Calculated properties

In2AlP2As [Imm2]
functional: PBE
calculated minimum direct band gap: 0.865 eV

MgZnO2 [P3m1], at 4 GPa
functional: HSE06@PBE
calculated minimum direct band gap: 3.692 eV
observed: MgZnO2 (alloy, P63mc): band gap = 4.5 eV (film)